First-principles data

DFT-PBE run on B2 PdMn, platinum-for-manganese substitution (PtMn), sublattice concentration 1/16 finished: a-axis lattice constant = 3.110 Å, average distance from the dopant site to its 8 nearest neighbors = 2.755 Å, change in average atomic volume = 0.280 %
PBE+D3(BJ) run on ordered GaTe₀.₂₅Se₀.₇₅ (space group P3m1, #156), chlorine-for-selenium substitution (ClSe) (site 2 of 3), sublattice concentration 1/12 finished: a-axis lattice constant = 3.872 Å, lattice parameter c = 16.08 Å, average distance from the dopant site to its 3 nearest neighbors = 2.594 Å, change in average atomic volume = 0.113 %
DFT-PBEsol run on xenotime yttrium phosphate finished: a-axis lattice constant = 6.883 Å, lattice parameter c = 6.006 Å, calculated density = 4.292 g/cm^3, nearest-neighbor distance averaged over all atoms = 1.673 Å, mean bond length at the Y site for 8-fold coordination = 2.331 Å; vs measured: a = 6.885, c = 5.982 Å, density = 4.25 g/cm³ (xenotime)
DFT-PBEsol run on CaMnBi₂ (space group P4/nmm, #129) (remark: not the ground state) finished: a-axis lattice constant = 4.508 Å, lattice parameter c = 10.16 Å, calculated density = 8.251 g/cm^3, nearest-neighbor distance averaged over all atoms = 3.013 Å, shortest interatomic contact = 2.770 Å; vs measured: a = 4.498, c = 11.069 Å (295 K, neutron powder diffraction)